Benchmark for C10Cl8 (P21/c)

### Volume
| source | value | notes |
|---|---|---|
| r2SCAN+D3(BJ) | 18.07 Å³/atom | calculated |
| PET-MAD-S 1.6+D3(BJ) (machine-learned potential) | 18.25 Å³/atom | calculated |
| r2SCAN+D3(BJ)-ATM | 18.26 Å³/atom | calculated |
| HSE06+D3 | 19.34 Å³/atom | calculated |
| rVV10 | 17.75 Å³/atom | calculated |
| DFT-LDA | 16.63 Å³/atom | calculated |
| PBEsol+D3(BJ) | 16.17 Å³/atom | calculated |
| vdW-DF3-opt2 | 17.48 Å³/atom | calculated |
| r2SCAN+D4 | 18.17 Å³/atom | calculated |
| lab | 17.53 Å³/atom | 100 K, diffraction |